Computed values

Calculations on the (001) surface of TiV2C3 (space group Immm) with r2SCAN yield an E_surf of 1.5 J/m².
With r2SCAN, we obtain for LaTcO5 (space group Cmcm) a rigidity modulus of 21 GPa and a Young's modulus (Y) of 56 GPa.
With HSE06, we obtain for monoclinic NbTeI3 (space group P2/c, No. 13) a calculated band-gap energy of 1.2 eV.
With r2SCAN, we obtain for a (010) slab of orthorhombic Ga2HgGeP4 (space group Pmn21, No. 31) an E_surf of 0.6 J/m².
With Boltzmann equation in PET-OMat, on a structure that the potential relaxed and DFT didn't, we obtain for tetragonal VTaO4 (space group P42, No. 77) (temperature: 300) an average lattice thermal conductivity at 300 K from the Boltzmann transport equation with a machine-learned potential of 6.16 W/m·K, a κL along the highest-κL direction (BTE, MLIP, 300 K) of 6.76 W/m·K, a lowest directional lattice thermal conductivity at 300 K from the Boltzmann transport equation with a machine-learning interatomic potential of 5.85 W/m·K, a κL anisotropy (max/min) at 300 K from the phonon BTE with an ML potential of 1.16, an average isotopically pure lattice thermal conductivity at 300 K (BTE, machine-learning potential) of 6.16 W/m·K and an average fractional linewidth Γ/ω at T = 300 K from the phonon BTE with an ML potential of 1.80 %.
Calculations on tetragonal Be7SiN6 (space group P42/nnm, No. 134) with a fit to the RPA's screening (on r²SCAN's bands) yield a range-separation parameter of 1.48 Å⁻¹.
Calculations on tetragonal ordered Ga0.5Al0.5Sb (space group P-4m2, No. 115) (temperature: 300) with r²SCAN+rVV10 yield a c-axis lattice thermal conductivity at 300 K from the Boltzmann transport equation with r2SCAN of 39.04 W/m·K.
With full matrix elements in PBEsol, on HSE06's bands, we obtain for rhombohedral tungsten sulfide selenide (space group R3m, No. 160) (carriers: electrons) (remark: not converged) a μe from full e–ph matrix elements of 590 cm² V⁻¹ s⁻¹.
Calculations on a (01-11) slab of trigonal BiLi6Te2 (space group P-3m1, No. 164) with r²SCAN+D4 yield a WF of 3.9 eV.
With HSE06, we obtain for ScTa3S6 (space group P63/mcm) a magnetic moment per atom of 0.0 μ_B/atom.
With Eliashberg theory (on r²SCAN's linear response, with PBEsol's spin-orbit correction), we obtain for orthorhombic Nb3TaC4 (space group Cmmm, No. 65) (spin-orbit: if heavy) a r2SCAN-based isotropic Migdal–Eliashberg critical temperature corrected for spin-orbit interaction where applicable of 13.9 K, a r2SCAN superconducting critical temperature from the anisotropic Eliashberg equations with any spin–orbit coupling (SOC) correction applied of 14.0 K, an electron-phonon coupling constant λ of 0.94, a logarithmically averaged phonon energy ħω_log of 24.2 meV, a r2SCAN electronic specific heat coefficient γ, including any spin-orbit correction of 12.05 mJ/(mol K²) and a r2SCAN London penetration depth λL in the clean limit, including any SOC correction of 39 nm.
With r2SCAN, we obtain for ThPaGeTe (space group P4/nmm) an atomic volume of 26 Å^3/atom.
Calculations on triclinic Pt2Pd3K4Cs6C10 (space group P1, No. 1) (temperature: 300) with r2SCAN yield a c-axis lattice thermal conductivity at 300 K from the Boltzmann transport equation with r2SCAN of 5.97 W/m·K.
Calculations on cubic Ga3Mg (space group Pm-3m, No. 221) with G0W0@r²SCAN yield an excited-electron lifetime at 2 eV from one-shot GW of 12.2 fs, a G₀W₀ IMFP for 2 eV electrons of 18.9 nm, a G₀W₀ IMFP for 5 eV electrons of 4.0 nm, a hot-hole lifetime at 2 eV (G0W0) of 10.8 fs and a hole λ_inel (2 eV, G₀W₀) of 14.2 nm.
With r2SCAN, we obtain for the (11-26) surface of CoIrAl6 (space group P-6m2) (no spin) an E_surf of 1.5 J/m².
Calculations on KMgSb (space group P4/nmm) with r²SCAN+rVV10 yield a density of 3.27 g/cm³, an energy above the convex hull of competing phases of -128 meV/atom and a cohesive energy of 2.59 eV atom⁻¹.
With HSE06, we obtain for Y3AlC3 (space group Pnma) a calculated lowest direct bandgap of 0.56 eV.
Calculations on tetragonal BeMgAg4Si2Se8 (space group P-4, No. 81) with r2SCAN yield a density of 5.05 g/cm³, an energy above the convex hull of competing phases of 22 meV/atom and a cohesive energy of 3.46 eV atom⁻¹.
Calculations on tetragonal PbSr3S4 (space group I4/mmm, No. 139) with r²SCAN+rVV10 yield a magnetic moment per atom of 0.0 μ_B/atom.
With r2SCAN, we obtain for hexagonal Sn3RhTc2Pa3 (space group P-6, No. 174) a calculated band-gap energy of 0.0 eV.
Calculations on orthorhombic Rh3LaTe6 (space group Cmc21, No. 36) (spin-paired calculation) with HSE06 yield a formation energy of -0.9 eV atom⁻¹.
With r²SCAN+rVV10, for the best-conducting or the mean polarisation, we obtain for orthorhombic YSr2O3 (space group Immm, No. 71) a photon energy at which the interband ε2 reaches 1 for the best-conducting or the mean polarization of 5.21 eV and a first plasmon energy Ep (best-conducting or mean polarisation) of 2.36 eV.
With r2SCAN, we obtain for rhombohedral AlBiSe2 (space group R-3m, No. 166) an atomic volume of 25 Å^3/atom.
Calculations on orthorhombic AuAg2K2 (space group Immm, No. 71) with r2SCAN yield a density of 5.80 g/cm³, an energy above the convex hull of competing phases of 18 meV/atom, a cohesive energy of 2.30 eV atom⁻¹ and a DOS at EF of 0.23 per eV per atom.
Calculations on rhombohedral Nb4In2BaKO12 (space group R-3m, No. 166) with r2SCAN yield a rigidity modulus of 102 GPa and a Young's modulus (Y) of 259 GPa.
Calculations on a (10-13) slab of hexagonal Zr2S (space group P63/mmc, No. 194) with r2SCAN yield an E_surf of 1.7 J/m².
As measured, CaF2 (Fm-3m) has a smallest direct gap of 12.1 eV (far-UV reflectance). Calculations on PbCl2-type calcium difluoride with HSE06 yield a calculated lowest direct bandgap of 10.02 eV.
Calculations on YScTe2 (space group Pmma) with r2SCAN yield a calculated band-gap energy of 0.0 eV.
With r2SCAN, we obtain for tetragonal TlZnLaSr (space group P4/nmm, No. 129) (remark: the magnetic order is undecided) a highest magnetic moment on any atom of 0.10 Bohr magnetons, a saturation magnetic polarisation Js of 0.02 T and an absolute DOS spin polarization at EF of 4 %.
With r²SCAN+rVV10, we obtain for orthorhombic SrSi2O5 (space group Pnma, No. 62) an atomic volume of 14 Å^3/atom.
Calculations on orthorhombic Mg2CuSe6 (space group Pnnm, No. 58) with r²SCAN+rVV10 yield a ρ × λ of 36.1 10⁻¹⁶ Ω m², a product of bulk resistivity and mean free path along the most favourable axis of 32.2 10⁻¹⁶ Ω m², a product of bulk resistivity and mean free path along the least favourable axis of 40.7 10⁻¹⁶ Ω m² and a signed spin polarisation of the current (majority +, minority −) of -12 %.
Calculations on hexagonal NbBe2LiO4 (space group P63/mmc, No. 194) with TASK yield a calculated Eg,dir^TASK − Eg,fund^TASK of 0.18 eV.